Crystal  Space group  Functional  Remark  Formation energy [eV per atom]  experiment
ZrHfO2  P321  DFT (PBEsol)  -  -2.73  -
sodium tantalate  R-3  BLYP  doubtful: it includes the strain energy of another functional's geometry  -2.83  NaTaO3 (orthorhombic perovskite, Pnma): formation enthalpy -1378 kJ/mol, or -2.856 eV/atom (powder, 298 K, oxide melt solution calorimetry with thermochemical cycle)
CdSr2As2  Cmc21  AM05  doubtful: it includes the strain energy of another functional's geometry  -0.93  -
PdTi5  Cmmm  HSE06 hybrid DFT  -  -0.17  -
B5AlAs2Sb4  P3m1  revTPSS  doubtful: it includes the strain energy of another functional's geometry  0.35  -
ScLiSSe  Cc  HSE06 hybrid DFT  -  -1.70  -
Zn5CdSTe2Se3  Cm  HSE06 hybrid DFT  -  -0.75  -
Zn2Rh3Sb  P-3m1  DFT-LDA  -  -0.43  -
ScAsS2  C2/c  r2SCAN meta-GGA  -  -1.14  -
SnNaH  P21/m  MACE-MPA-0 (machine-learned potential)  -  -0.13  -
Ag3ScLuLa  I4/mmm  HSE06 hybrid DFT  -  -0.28  -
Ti3S5Se  Cm  DFT-LDA  doubtful: it includes the strain energy of another functional's geometry  -1.39  -
In3Rh2Zr3  P-62m  HSE06 hybrid DFT  doubtful: it includes the strain energy of another functional's geometry  -0.77  -
Pd5ZnAs  P4/mmm  AM05  -  -0.39  -
RhIrP2S2  P21  DFT (PBEsol)  -  -0.85  -
IrSi2  Pnnm  optB88-vdW  -  -0.29  -